r²SCAN gives BaIr2BAs (space group I4mm) a unit-cell parameter a of 3.994 Å, a cell length c of 12.17 Å, a crystal density of 10.40 g/cc, an avg. NN distance rNN of 2.437 Å and a minimum distance between any two atoms of 2.135 Å.
r2SCAN+D3(BJ) gives ZrVSnSe6 (space group Cm) a unit-cell parameter a of 13.76 Å, a unit cell dimension b of 3.681 Å, a cell length c of 8.835 Å, a crystal density of 5.636 g/cc, an avg. NN distance rNN of 2.594 Å and a conventional-cell β of 104.7 degrees.
r²SCAN predicts that the Pt_Al defect in B2 RuAl (1 in 16) has a unit-cell parameter a of 2.991 Å, an average nearest-neighbor distance at the 8-coordinate dopant site of 2.603 Å and a volumetric strain based on volume per atom of 0.838 %.
r2SCAN+rVV10 predicts that TaSnPtS6 (space group P1) (remark: doubtful: the cell's symmetry or starting geometry may have kept it from a lower structure) has a unit-cell parameter a of 3.537 Å, a unit cell dimension b of 5.699 Å and a cell length c of 9.550 Å.
r²SCAN gives glaserite-type K3ScV2O8 a unit-cell parameter a of 5.755 Å and a cell length c of 7.422 Å. In the lab, it shows a = 5.764, c = 7.475 Å (single crystal, 293 K, single-crystal X-ray diffraction).
HSE predicts that Cu substituting for In in corundum-type In2O3 (space group R-3c) (6.25% Cu) has a unit-cell parameter a of 5.462 Å, a cell length c of 14.49 Å, an average nearest-neighbor distance at the 6-coordinate dopant site of 2.053 Å and a volumetric strain based on volume per atom of -1.606 %.
r²SCAN gives NbPt7 (space group C2/m) a unit-cell parameter a of 8.900 Å, a unit cell dimension b of 3.916 Å and a cell length c of 7.957 Å.
r2SCAN+D3(BJ) predicts that the I_Se defect in PtSSe (space group R-3m) (1 in 8) has a unit-cell parameter a of 3.636 Å, an average nearest-neighbor distance at the 3-coordinate dopant site of 2.737 Å and a volumetric strain based on volume per atom of 0.830 %.
HSE predicts that the In_Ga defect (next to 3 N and 1 P) in Ga3N2P (space group R3) (1 in 24) has a unit-cell parameter a of 5.933 Å, a cell length c of 16.79 Å, an average nearest-neighbor distance at the 4-coordinate dopant site of 2.287 Å and a volumetric strain based on volume per atom of 1.069 %.
r²SCAN predicts that Sc substituting for In in AgInTe2 (space group I-42d) (1 in 8) has a unit-cell parameter a of 6.520 Å, a cell length c of 12.83 Å, an average nearest-neighbor distance at the 4-coordinate dopant site of 2.800 Å and a volumetric strain based on volume per atom of -0.036 %.
r2SCAN+D3(BJ) predicts that the Zn_In defect (site 2 of 2) in epsilon-InSe (1 in 16) has a unit-cell parameter a of 4.028 Å, a cell length c of 16.48 Å, an average nearest-neighbor distance at the 4-coordinate dopant site of 2.512 Å and a volumetric strain based on volume per atom of -2.083 %.
GGA-PBEsol gives InTaO3 (space group C2/m) a unit-cell parameter a of 9.598 Å, a unit cell dimension b of 8.273 Å, a cell length c of 8.328 Å, a crystal density of 7.005 g/cc, an avg. NN distance rNN of 2.000 Å and a conventional-cell β of 99.61 degrees.